First-principles data

Bi₂OSr₄ (I4mm, tetragonal) | HSE06 hybrid DFT | theoretical minimum direct band gap 1.62 eV
AgCdCuSe₄Si (I4̄, tetragonal) | HSE06 hybrid DFT | theoretical minimum direct band gap 1.68 eV
B₄Ba₂O₁₁Sc₂ (C2/c, monoclinic) | r2SCAN meta-GGA | elastic shear modulus 38 GPa | Young's modulus 102 GPa
titanite-type AlCaFO₄Si | DD-r2SCANH | lowest direct band-to-band transition energy minus band gap in DD-r2SCANH 0.00 eV
AgNY₃ (Imma, orthorhombic) | HSE06 hybrid DFT (remark: without scattering by electrons; metallic, and in good metals electrons carry most of the heat; the lattice part leaves out scattering by electrons, so may be too high) | 300 K lattice thermal conductivity (LTC) along a from the Peierls–Boltzmann equation using HSE06 3.59 W/(m K) | lattice contribution to the thermal conductivity along b at room temperature (Boltzmann transport, HSE06 hybrid functional) 3.55 W/(m K) | κL,c (300 K, BTE, HSE06) 4.13 W/(m K) | mean lattice contribution to the thermal conductivity at room temperature with all elements monoisotopic (Boltzmann equation, HSE06) 3.76 W/(m K) | HSE06 BTE lattice thermal conductivity κL in the best-conducting direction at room temperature 4.13 W/(m K)
BGeLiO₄ (I4̄, tetragonal), temperature: 300, mass of: Li, mass: 87.6 | Boltzmann equation in the hybrid HSE06, with Li's mass set to 87.6 | wave-like tunneling fraction of κL at room temperature from the HSE06 Boltzmann transport equation with one element's atomic mass altered 1.44 % | four-phonon scattering fraction for heat-carrying phonons at room temperature (BTE, HSE06, one element's mass changed) 7.1 % | median mean free path for heat conduction at room temperature from the phonon Boltzmann equation with HSE06 and a modified mass for one element 90.8 nm | a-axis lattice thermal conductivity at room temperature (BTE, HSE06, atomic mass of one element modified) 8.46 W/(m K) | lattice thermal conductivity along the b axis at room temperature from the Boltzmann transport equation in HSE06 with the atomic mass of one element changed 8.46 W/(m K) | c-axis κL at room temperature (HSE06, phonon BTE, one element's mass modified) 7.85 W/(m K)
quadruple perovskite TmCu3Fe4O12 (Im-3) | r2SCAN meta-GGA | mean atomic volume 10 Å3/atom [experiment: volume 9.69 Å³/atom (100 K, diffraction)]
GdO₄V₂ (I4₁/amd, tetragonal) | r2SCAN meta-GGA | density 6.71 g/cc | signed distance to the hull of all other phases (positive above) 53 meV per atom | atomization energy per atom 6.45 eV/atom | DOS at the Fermi level 0.10 per eV per atom